DFT results

Within DFT-HSE06, monoclinic Sn3Se4(0 0 1) [#12] (d_slab = 12.4 Å) is found to have a calculated electronic band gap of 0.25 eV.
Within DFT (LDA), monoclinic ZnAl3 [#12] is found to have a calculated electronic band gap of 0.00 eV.
Within HSE12, monoclinic calcium metavanadate(0 1 0) [#15] (d_slab = 9.8 Å) is found to have a calculated electronic band gap of 5.35 eV.
Within HISS, monoclinic YAu4(1 1 0) [#12] (d_slab = 10.6 Å) is found to have a calculated electronic band gap of 0.00 eV.
tetragonal Sc4PS4(1 1 0) [#87] (d_slab = 11.5 Å) was studied in DFT-HSE06, where its calculated electronic band gap equals 0.00 eV.
Within DFT-HSE06, NaCl-type potassium bromide(0 0 1) (d_slab = 16.4 Å) is found to have a calculated electronic band gap of 5.50 eV. When bulk KBr (Fm-3m) is measured, the band gap is 7.4 eV.
tetragonal BaGaAlS4 [#125] was studied in DFT-PBEsol, where its calculated electronic band gap equals 2.55 eV.
The (010) surface of SnPtO4 [Cmmm] (9.9 Å film) was studied in MS0, where its calculated electronic band gap equals 0.00 eV.
Within DFT-HSE06, tetragonal Rb2TiCl4Br2(1 0 1) [#139] (d_slab = 11.7 Å) is found to have a calculated electronic band gap of 3.20 eV.
tetragonal Cs2SnCl2I2(1 0 0) [#139] (d_slab = 5.5 Å) was studied in DFT-HSE06, where its calculated electronic band gap equals 3.49 eV. When bulk Cs2SnCl2I2 (I4/mmm) is measured, the optical gap is 2.62 eV.
triclinic Li2CdSiSeS2Te [#1] was studied in DFT-HSE06, where its calculated electronic band gap equals 2.71 eV.
Within DFT-r2SCAN, monoclinic Ca2ZnNAs(0 1 0) [#11] (d_slab = 3.8 Å) is found to have a calculated electronic band gap of 0.79 eV.
Ni2Fe2Co3 [Cm] was studied in DFT-r2SCAN, where its calculated electronic band gap equals 0.00 eV.
Within DFT-HSE06, monoclinic SrMg5Te2Se4 [#5] is found to have a calculated electronic band gap of 2.14 eV.
delafossite ScAgO2(11-20) (d_slab = 9.6 Å) was studied in r2SCAN+D3(BJ), where its calculated electronic band gap equals 2.50 eV. In experiments on bulk ScAgO2 (R-3m), the optical gap is 3.8 eV (powder, diffuse reflectance).
A (100)-oriented slab of YbCu2Si2 (slab thickness of about 8 Å) was studied in DFT-r2SCAN (remark: 4f levels left out), where its calculated electronic band gap equals 0.00 eV.